compound, symmetry, method, remark, result, expt.
Ta₂O₃F₄, "Cmcm, orthorhombic", DFT-HSE06, -, formation enthalpy -3.22 eV per atom, -
Tl2Ba2Si2O7, R-3m, "r2SCAN, averaged at 300 K", -, avg. mh* 1.27 m_e, -
LuRu2Si2, I4/mmm, DFT-r2SCAN, -, "solar absorptance of a flat surface 47 %; −Re(ε)/Im(ε) at a wavelength of 633 nm 0.00; reflectivity R(λ = 633 nm) 47 %; daylight transmittance at a film thickness of 10 nm 31 %; reflectance difference between polarizations at 633 nm 2 points; plasma frequency anisotropy ωp,mid/ωp,max along the principal axes 0.81", -
CdTe, P6422, DFT-HSE06, -, calculated smallest valence-to-conduction band separation at the same k-point 1.08 eV, "CdTe (sphalerite, F-43m): band gap 1.5 eV (at Γ)"
Al₂YSi₂, "P3̄m1, trigonal", DFT-r2SCAN, -, mass per unit volume 3.31 g cm⁻³; ΔE vs. competing phases -15 meV/atom; atomisation energy per atom 4.55 eV per atom; Fermi-level density of states 0.31 per eV per atom, -
tetragonal double perovskite WZnSr₂O₆, -, "a calculation of effective masses (r2SCAN on HSE06's structure, without spin-orbit coupling)", -, mh* along the lightest direction 0.99 m_e; highest hole effective mass in any crystal direction 1.50 m_e; splitting between the top two valence bands at the VBM 0.05 eV; closest approach in energy of the next band to the lowest conduction band in the vicinity of the CBM 0.43 eV; smallest energy separation to the next band among states near the valence band maximum 0.00 eV, -
FeTiGe, "P6̄2m, hexagonal", DFT-r2SCAN, -, formation enthalpy -0.50 eV per atom, -
ordered Mg₀.₈Zn₀.₂O, "I4/mmm, tetragonal", "a calculation of effective masses (r2SCAN on HSE06's structure, without spin-orbit coupling)", -, average hole effective mass (r2SCAN) 0.87 m_e; electron DOS mass 0.39 m_e; minimum directional electron effective mass 0.36 m_e; heaviest principal electron mass 0.48 m_e; splitting between the lowest and next conduction bands at the conduction band minimum 2.77 eV; density of states effective mass of holes mdh 2.96 m_e, -
BiThSb, "I4/mmm, tetragonal", DFT-PBEsol, -, λ × mean-squared phonon energy 29 meV²; electron-phonon-coupling-weighted log-average phonon energy 8.9 meV, -
Tc₄NbSc, "F4̄3m, cubic", DFT-r2SCAN, -, formation enthalpy -0.19 eV per atom, -
Ga₂BaTe₄, "Cccm, orthorhombic", DFT-HSE06, -, calculated band gap 1.21 eV, -
AgSe₂, "Pa3̄, cubic", DFT-PBEsol, -, ξ_clean 161 nm; λ × mean-squared phonon energy 103 meV²; superconducting gap anisotropy on the Fermi surface 25 %; London penetration depth λL in the clean limit 64 nm; electron-phonon-coupling-weighted log-average phonon energy 9.4 meV, -
RbBiS2, R-3m, DFT-HSE06, -, formation enthalpy -0.81 eV per atom, -
AuCuCl₄, "C2/c, monoclinic", optB86b-vdW, -, mass per unit volume 4.60 g cm⁻³; ΔE vs. competing phases 25 meV/atom, -
Y₃PS₃, "I4₁32, cubic", DFT-r2SCAN, -, formation enthalpy -2.24 eV per atom, -
AuRbS₂, "P4/mbm, tetragonal", r2SCAN+rVV10, -, net spin moment 0.00 μ_B/atom, -
Ni₃MgNa₂O₈, "C2/m, monoclinic", r2SCAN+U, -, mass per unit volume 4.08 g cm⁻³; ΔE vs. competing phases 35 meV/atom, -
PbClF, "Pnma, orthorhombic", DFT-HSE06, -, calculated band gap 4.79 eV, "PbClF (P4/nmm): optical gap 4.59 eV (single crystal, transmission edge)"
MgNaK₂P, "P4/nmm, tetragonal", r2SCAN+rVV10, -, net spin moment 0.00 μ_B/atom, -
RbHgGeF6, P-1, the Bethe-Salpeter equation (on r2SCAN's bands), -, "BSE binding energy of the lowest singlet exciton 2.440 eV; energy separation from S1 to the first bright excitonic state 30 meV; E(first non-dark singlet) − E(S1) 0.000 meV; total oscillator strength density of the lowest-lying bright exciton 0.25 per nm³; oscillator strength f of the lowest-energy bright exciton, maximized over light polarization 0.8 per nm³; energy of the lowest singlet exciton relative to the lowest triplet 1226.8 meV", -
ordered MnGa₀.₅Al₀.₅, "I4/mmm, tetragonal", DFT-r2SCAN, -, maximum local moment m_max 3.31 μB; saturation magnetisation μ_0M_s 0.00 T; absolute value of the spin polarization at EF 0.0 %; energy of the lowest non-ferromagnetic order relative to the ferromagnetic state -47 meV per magnetic atom, -
HfCs₂I₆, "P3̄m1, trigonal", DFT-r2SCAN, -, ion-clamped dielectric constant (r²SCAN) 4.10, -
Zn₂P₂Se₆, "C2/m, monoclinic", DFT-HSE06, -, calculated smallest valence-to-conduction band separation at the same k-point 2.40 eV, -
Mg2Sb, F-43m, DFT-r2SCAN, -, formation enthalpy -0.09 eV per atom, -
Ca2CuZn2P3, P63/mmc, r2SCAN+rVV10, -, ΔE vs. competing phases -1 meV/atom, -
AuFe₃N, "Pm3̄m, cubic", DFT-r2SCAN, -, maximum local moment m_max 2.58 μB; saturation magnetisation μ_0M_s 1.62 T; absolute value of the spin polarization at EF 71 %; energy of the lowest non-ferromagnetic order relative to the ferromagnetic state 14 meV per magnetic atom, -
Ba₃SbCl₃, "Pm3̄m, cubic", DD-RSH-CAM with spin-orbit coupling, -, calculated band gap 2.14 eV, -
Co₂LuSi₂, "I4/mmm, tetragonal", DFT-PBEsol, -, "electron-phonon resistivity at 300 K along the direction of highest conductivity 9.56 μΩ cm; maximum-to-minimum directional resistivity ratio 1.81; square-wire resistivity ρ (w = 8 nm, T = 300 K) 19.6 μΩ cm", -
KI, "P6₃/mmc, hexagonal", "r2SCAN, of the electrons alone, at long wavelengths", -, RI 1.516; linear birefringence 0.051, "KI (cubic, Fm-3m): refractive index 1.6581 (at 656 nm)"
Rh₃HoO₆, "C2/m, monoclinic", DFT-r2SCAN, 4f moments left out, net spin moment 0.00 μ_B/atom, -
PtTl₂As₂S₆, "P3̄, trigonal", DFT-HSE06, -, calculated smallest valence-to-conduction band separation at the same k-point 1.83 eV, -
GeB₄O₇, "P2₁2₁2, orthorhombic", r2SCAN+rVV10, -, mass per unit volume 3.41 g cm⁻³; ΔE vs. competing phases 100 meV/atom; atomisation energy per atom 6.39 eV per atom, -